KCuPuSe2S (P2_1/m) by r2SCAN+rVV10 → formation energy from the elements -1.35 eV atom⁻¹
Ba7Ag4Au (Cm) by r2SCAN → formation energy from the elements -0.26 eV atom⁻¹
Sr3Au4Sn7 intermetallic (C2/m) by r2SCAN → formation energy from the elements -0.53 eV atom⁻¹
bismuth sulfobromide (Pnma) by r2SCAN+rVV10 → formation energy from the elements -0.64 eV atom⁻¹; vs experiment: formation enthalpy = -168 kJ/mol (give or take 0.02, at 298 K, from decomposition pressures)
AmOF (R-3m) by r2SCAN → formation energy from the elements -3.67 eV atom⁻¹
Cu2AuF8 (copper gold fluoride) (P-1) by r2SCAN+rVV10 → formation energy from the elements -1.53 eV atom⁻¹
thallium copper carbonate (P2_1/c) by r2SCAN → formation energy from the elements -1.22 eV atom⁻¹
monoclinic cesium bisulfate by r2SCAN → formation energy from the elements -1.67 eV atom⁻¹; vs experiment: formation enthalpy = -274 kcal/mol (298 K)